First-principles data

Q: What does PBEsol give for FeAl (Imma, #74)?
A: The density of states within about 0.4 eV of the Fermi level is 0.848 states/eV per atom, the spin polarisation near the Fermi level is -24.16 % and the largest spin moment on one atom is 1.760 μB.
Measurements on FeAl (Pm-3m) find an ordered moment of 0 μB (for Fe).

Task: estimate the LDA result for Ag3AsSe4 (P-43m, #215).
Answer: density of states within about 0.4 eV of the Fermi level 0.450 states/eV per atom

Task: estimate the HSE06 result for Ga3NPSb (Imm2) (remark: doubtful: it includes the strain energy of another functional's geometry).
Answer: energy of formation -0.1 eV per atom

Task: estimate the PBEsol result for Cd2Ir2AlSn3 (Cm, #8).
Answer: energy of formation -0.2 eV per atom

Q: What does r2SCAN give for the (110) surface of Y5PdAl4 (P4/mmm) (7.5 Å film)?
A: The work function is 3.7 eV.

Task: estimate the PBEsol result for the (10-11) surface of Co3Ni2 (R-3m, #166) (slab thickness = 8.5 Å).
Answer: density of states within about 0.2 eV of the Fermi level 1.157 states/eV per atom, spin polarisation near the Fermi level -72.72 % and largest spin moment on one atom 1.874 μB

Q: What does PET-OMAD-S (machine-learned potential) give for CaY2Cu (P4/mmm, #123)?
A: The bulk modulus is 39 GPa.

Task: estimate the PBEsol result for a neutral Tl vacancy in Tl2SeBr6 (I4/m) (36-atom cell, from the pure elements).
Answer: defect formation energy 2.5 eV

Task: estimate the DD-r2SCANH result for CuSbS2 (P-1, #2).
Answer: computed widest gap near the Fermi level 1.627 eV and computed gap between filled and empty levels 1.627 eV
Measurements on CuSbS2 (Pnma) find an optical gap of 1.4 eV (taken as an indirect edge, at an unstated temperature, by diffuse reflectance, on a powder).

Task: estimate the HSE06 result for neutral H in an interstitial position in ordered Ge3.5Si3.5C (Cm, #8) (supercell size: 32 atoms).
Answer: computed gap between filled and empty levels 0.000 eV

Task: estimate the optB88-vdW result for TaPt6Ga (P4/mmm).
Answer: density of states within about 0.4 eV of the Fermi level 0.324 states/eV per atom

Q: What does HSE06 give for SrCa2Au3 (P4/mmm) (remark: doubtful: it includes the strain energy of another functional's geometry)?
A: The energy of formation is -0.7 eV per atom.

Q: What does HSE06 give for Rb4BeP2 (R-3m, #166)?
A: The computed smallest direct gap is 1.728 eV.

Task: estimate the r2SCAN result for a neutral Mn vacancy in MnAu5Cu2 (Pbam) (32-atom cell).
Answer: mean outward shift of the defect site's first shell of neighbours -0.041 Å and largest shift of a host atom 0.132 Å

Task: estimate the SevenNet-l3i5 (machine-learned potential) result for Ca3PdIn3Sn2 (P-62m, #189).
Answer: shear modulus (Hill average) 14.91 GPa, Young's modulus (Hill average) 40.07 GPa, elastic constant C11 57.62 GPa, elastic constant C12 33.75 GPa, elastic constant C13 33.49 GPa and elastic constant C33 70.03 GPa

Q: What does HSE06 give for SrGeF6 (Fm-3m, #225)?
A: The volume is 19 Å³ per atom.